Computed values

- Mo2SrBaO8 (space group Pm): GGA-PBEsol total (electronic + ionic) dielectric constant 12.6; vs expt.: Mo2SrBaO8 (alloy, I41/a): static permittivity = 10.58 (95% dense, 295 K, dielectric measurement at 5 MHz)
- HgAcO6I (space group P312), +3% biaxial strain in the (0001) plane: GGA-PBEsol total (electronic + ionic) dielectric constant 18.9
- Ruddlesden-Popper Ba2ZrO4 (space group I4/mmm), at 6 GPa: r2SCAN+D3(BJ) total (electronic + ionic) dielectric constant 27.2
- Al2In2P3As (space group R3m), +2% uniaxial strain along [0001], other dimensions held: r²SCAN (remark: doubtful) total (electronic + ionic) dielectric constant 11.5